We ran PBE+D3(BJ) on Si2CO2 (I-4m2) and found that its computed min. direct gap is 2.768 eV.

When MgSiO3 (phase not stated) is measured, the static permittivity is 6 (ceramic, at 1 MHz). When akimotoite (magnesium metasilicate) (R-3, no. 148) is calculated with DFT-PBEsol, the static dielectric constant κ is 9.4.

We ran DFT-r2SCAN on ordered Ba0.5Sr1.5ZrO4 (Amm2, no. 38) and found that its volume per atom is 15.9 Å³ per atom.

Experiment gives SnSSe (alloy, P-3m1) a band gap of 1.59 eV (nanostructure, diffuse reflectance). When As incorporated on the Se sublattice (As_Se) in SnSSe (P-3m1, no. 164) (1 in 8) is calculated with DFT-HSE06, the computed largest spacing between adjacent energy levels near the Fermi level is 0.470 eV, the computed E_LUMO − E_HOMO is 0.000 eV, the net spin magnetization integrated over the cell is 1 μB and the maximum local spin moment is 0.263 μB.

When Hf6Al2CN (C2/m) is calculated with revPBE, the density of electronic states g(E) within roughly 0.2 eV on either side of the Fermi level is 0.491 states/eV per atom.

We ran DFT-PBEsol on TiNbSi4 (F222, no. 22) and found that its E_form is -0.67 eV per atom.

Experimentally, undoped SiC (cubic, F-43m) has a band gap of 2.39 eV (300 K). We ran HSE03 on In incorporated on the Si sublattice (In_Si) in 3C-silicon carbide (1 in 27) and found that its computed largest spacing between adjacent energy levels near the Fermi level is 1.679 eV and its computed E_LUMO − E_HOMO is 0.000 eV.

We ran HSE06@PBE on a 2D slab of lead selenide (PbSe) and found that its electron affinity χ is 2.97 eV.